Calculated properties

| formula | space group | case | method | remark | result | measured |
|---|---|---|---|---|---|---|
| GaAlN2 | #8 | - | DFT (LDA) | - | calculated bandgap energy 3.1 eV | - |
| SnSi4 | #141 | - | DFT (LDA) | - | elastic Debye temperature θD 463.9 K | - |
| In2Ga2STe5 | #8 | - | SevenNet-l3i5 (machine-learned potential) | - | E_form -0.3 eV atom⁻¹ | - |
| Hf2RhCu3Al2 | #156 | - | DFT (LDA) | doubtful: it includes the strain energy of another functional's geometry | E_form -0.5 eV atom⁻¹ | - |
| W8Pt | #139 | - | EAM (force field) | without LO-TO splitting | highest Γ-point phonon frequency 206 cm^-1 | - |
| AsS2 | #164 | - | LDA (VWN) | - | DOS near EF (about ±0.2 eV) 0.451 states/eV per atom; average Fermi velocity 4.977 10⁵ m/s | - |
| Li4RuO4 | #87 | - | SevenNet-l3i5 (machine-learned potential) | - | bulk modulus K 67 GPa | - |
| As2SSe2 | #166 | -1.2% [11-20] uniaxial strain | vdW-DF-C09 | - | conduction-band effective mass 0.14 m0 | - |
| Ag3PS4 | #121 | - | evGW@r²SCAN | - | calculated bandgap energy 2.4 eV | Ag3PS4 (Pmn21): band gap 2.43 eV (powder, diffuse reflectance) |
| Ti4InGaC2 | #166 | - | DFT-HSE06 | - | DOS near EF (about ±0.2 eV) 0.242 states/eV per atom | - |
| PbVS3 | #36 | ferromagnetic order | DFT (LDA) | - | total magnetic moment per atom 0.2 μ_B/atom | - |
| Zr3HfO8 | #25 | shear strain of +3% between the [100] and [010] directions | HSE06@PBE | - | calculated bandgap energy 6.1 eV | - |
| MgHg7Te8 | #121 | - | PET-OMAD-S (machine-learned potential) | - | V/N 34 Å³ per atom | - |
| InAl3P4 | #38 | under biaxial strain of -1% in the (100) plane | MACE-MPA-0 (machine-learned potential) | - | E(ε) − E(0) 2.414 meV per atom; average in-plane stress (tensile positive) -1.752 GPa | - |
| Pb3CdSe4 | P4/mmm | P4mm order | DFT-PBEsol | - | DOS near EF (about ±0.4 eV) 0.062 states/eV per atom; energy per atom referenced to the P4/mmm atomic arrangement -0.001 meV per atom | - |
| Co2NiAl | #123 | - | DFT-r2SCAN | - | DOS near EF (about ±0.2 eV) 0.659 states/eV per atom; average Fermi velocity 2.543 10⁵ m/s; spin polarization near the Fermi level -62.61 %; maximum local spin moment 1.683 Bohr magnetons | - |